Crystal; Symmetry; Method; Remark; Result; experimental value
ZrTaRu₂Sb₂; I4̄2d; DFT-PBE; -; formation enthalpy -0.46 eV per atom; -
B2 YZn; -; DFT-r2SCAN; -; formation enthalpy -0.39 eV per atom; formation enthalpy = -89.79 kJ/mol (powder, 298 K, zinc vapour pressure by dew point)
Tl₂PS₃; P1̄; r²SCAN+rVV10; -; formation enthalpy -0.47 eV per atom; -
Ti₅Sb₃Se; P6₃/mcm; DFT-PBEsol; -; V/N 17.9 Å³ per atom; -
Cu₄IBr₂Cl; Pm; r²SCAN+rVV10; -; formation enthalpy -0.33 eV per atom; -
LiAsN₂; Pna2₁; DFT-HSE06; -; calculated E_gap 4.92 eV; -
Rb₂LiYF₆; Fm3̄m; DFT-r2SCAN; -; B_0 44 GPa; -
NaBaAlH₆; F4̄3m; DFT-r2SCAN; -; total magnetic moment per atom 0.00 μ_B/atom; -
Ba2NiSbO6; R-3m; r²SCAN+U; -; "calculated density 6.50 g/cm³; E_compound − E_competing phases -4 meV per atom"; -
Cs₂MgMnF₆; Fm3̄m; r²SCAN+U; -; "calculated density 4.94 g/cm³; E_compound − E_competing phases 23 meV per atom"; -
RbKNiP₂; Cmcm; DFT-r2SCAN; -; total magnetic moment per atom 0.00 μ_B/atom; -
LaGdCoAlO6; P-1; r²SCAN+U; the magnetic order is undecided; "maximum on-site magnetic moment 6.87 μB; magnetization 0.00 T; E(lowest non-FM order) − E(FM) 0.0 meV per magnetic atom"; -
BaZrN2; P4/nmm; DFT-r2SCAN; -; "shear modulus 43 GPa; E 113 GPa"; -
ThMo₂Si₂C; P4/mmm; DFT-r2SCAN; -; total magnetic moment per atom 0.00 μ_B/atom; -
Cs2CrO3; Cmcm; DFT-r2SCAN; -; "calculated density 5.27 g/cm³; energy of cohesion 4.15 eV per atom"; -
SrIrO₃; R3̄c; DFT-r2SCAN; -; formation enthalpy -1.79 eV per atom; -
Cs₂TlSrBr₅; C2/m; DFT-r2SCAN; -; "calculated density 3.68 g/cm³; E_compound − E_competing phases 40 meV per atom; energy of cohesion 3.23 eV per atom"; -
Tl3PbBr5; I4/mcm; DFT-PBE; -; total magnetic moment per atom 0.00 μ_B/atom; -
BaMgTaN₃; Imm2; DFT-r2SCAN; -; formation enthalpy -1.29 eV per atom; -
IrB (iridium monoboride); I4₁md; DFT-PBE; -; total magnetic moment per atom 0.00 μ_B/atom; -
K2PdBr3Cl; Amm2; r²SCAN+rVV10; -; formation enthalpy -1.41 eV per atom; -
MgZrO₃ (magnesium zirconate); R3̄; DFT-r2SCAN; -; formation enthalpy -3.36 eV per atom; -
KCuMnO₃; C2/c; DFT-r2SCAN; -; "calculated density 4.19 g/cm³; E_compound − E_competing phases 142 meV per atom; energy of cohesion 4.25 eV per atom"; -
KFe₂O₄; I4̄; r²SCAN+U; -; total magnetic moment per atom 0.14 μ_B/atom; -